Computed values

Crystal  Symmetry  System  Method  Remark  Result  experiment
Ni3(BO3)2  Pnnm  -  LDA  -  ΔH_f -1.61 eV per atom  -
rutile SnO2  P42/mnm  on the r2SCAN structure  G0W0 from PBE  -  computed E_g 2.94 eV  band gap = 3.6 eV (bulk)
CuCd(SeO₃)₂  P2₁/c  -  HSEsol  -  computed smallest valence-to-conduction band separation at the same k-point 3.92 eV  -
diopside (CaMgSi₂O₆)  C2/c  -  r2SCAN  -  bulk modulus K 116 GPa  bulk modulus = 113 GPa (diopside, single crystal, isothermal, static compression)
ZnAl₂O₄ spinel  -  -  r2SCAN  -  a-axis lattice constant 8.085 Å  a = 8.1 Å (H1_1 (spinel type), diffraction)
cobalt iron silicide (Co₂FeSi)  Fm3̄m  -  rev-vdW-DF2  -  net magnetic moment μ 1.34 μB per atom  saturation moment per atom = 1.5 μB (L2_1, ordered bulk samples)
rutile-type FeF₂  -  -  revPBE  in its own antiferromagnetic order  net magnetic moment μ 0.00 μB per atom  FeF2 (amorphous): saturation moment per atom = 1.3 μB (film, approximate; saturated at high field, below 21 K, magnetization)
ferruccite (NaBF₄)  Cmcm  -  r2SCAN-L  -  a-axis lattice constant 6.780 Å; unit-cell parameter b 6.081 Å; c 6.772 Å  a = 6.842, b = 6.272, c = 6.795 Å (293 K, synchrotron powder XRD, on the paper's own axes)